DFT (r2SCAN) run on Rh2Ag (P-3m1) finished: density = 11.72 g/cm³, mean distance to the nearest neighbour = 2.661 Å, lattice constant a = 2.733 Å, lattice constant c = 6.870 Å, mean distance from Rh to its 12 nearest neighbours = 2.738 Å
DFT (PBEsol) run on NbMo2Co3 (P-6m2) finished: density = 9.747 g/cm³, mean distance to the nearest neighbour = 2.584 Å, lattice constant a = 2.687 Å, lattice constant c = 12.57 Å, mean distance from Co to its 12 nearest neighbours = 2.648 Å
DFT (r2SCAN) run on Ti4Zn2ON (Amm2), 1 + 1 superlattice finished: density = 5.808 g/cm³, mean distance to the nearest neighbour = 2.175 Å, lattice constant a = 4.133 Å, lattice constant b = 2.987 Å, lattice constant c = 16.32 Å, mean distance from N to its 6 nearest neighbours = 2.075 Å
r2SCAN+D3(BJ) run on HfMoTa2O8 (P2/m), 2 + 2 superlattice finished: density = 8.237 g/cm³, mean distance to the nearest neighbour = 2.003 Å, lattice constant a = 4.708 Å, lattice constant b = 3.084 Å, lattice constant c = 21.22 Å, β of the conventional cell = 90.15 °
DFT (r2SCAN) run on La2Ni4InPb (Pmm2), 1 + 1 superlattice finished: density = 8.720 g/cm³, mean distance to the nearest neighbour = 2.608 Å, lattice constant a = 4.107 Å, lattice constant b = 5.317 Å, lattice constant c = 7.277 Å, mean distance from In to its 4 nearest neighbours = 2.649 Å
DFT (r2SCAN) run on Pd6SnPb (Fm-3m), 1 + 1 superlattice finished: density = 12.18 g/cm³, mean distance to the nearest neighbour = 2.854 Å, lattice constant a = 8.073 Å, mean distance from Sn to its 12 nearest neighbours = 2.854 Å, mean distance from Pb to its 12 nearest neighbours = 2.854 Å
DFT (r2SCAN) run on BaHgO2 (R-3m) finished: density = 6.420 g/cm³, mean distance to the nearest neighbour = 2.161 Å, lattice constant a = 4.122 Å, lattice constant c = 19.50 Å [experiment: a = 4.099, c = 19.355 Å (powder, diffraction)]
DFT (r2SCAN) run on CaPt2BiSb (P21/m) finished: density = 10.60 g/cm³, mean distance to the nearest neighbour = 2.750 Å, lattice constant a = 4.990 Å, lattice constant b = 4.575 Å, lattice constant c = 10.56 Å, β of the conventional cell = 98.72 °
DFT (r2SCAN) run on CsScCdS3 (Cmcm) finished: density = 3.958 g/cm³, mean distance to the nearest neighbour = 2.679 Å, lattice constant a = 3.975 Å, lattice constant b = 15.62 Å, lattice constant c = 10.44 Å, mean distance from Sc to its 6 nearest neighbours = 2.688 Å
DFT (r2SCAN) run on NbVRu3Ge2 (R3m), 2 + 2 superlattice finished: density = 9.249 g/cm³, mean distance to the nearest neighbour = 2.528 Å, lattice constant a = 4.231 Å, lattice constant c = 41.16 Å, mean distance from V to its 11 nearest neighbours = 2.739 Å, mean distance from Nb to its 11 nearest neighbours = 2.789 Å
DFT (PBEsol) run on Ca2Eu2As2O (I4/mmm), 1 + 1 superlattice finished: density = 5.727 g/cm³, mean distance to the nearest neighbour = 2.601 Å, lattice constant a = 4.509 Å, lattice constant c = 15.68 Å, mean distance from Eu to its nearest neighbour = 2.686 Å, mean distance from Ca to its nearest neighbour = 2.255 Å
DFT (PBEsol) run on PtRhCo8 (P21/m), 2 + 2 superlattice finished: density = 11.30 g/cm³, mean distance to the nearest neighbour = 2.451 Å, lattice constant a = 5.635 Å, lattice constant b = 3.559 Å, lattice constant c = 11.27 Å, β of the conventional cell = 90.01 °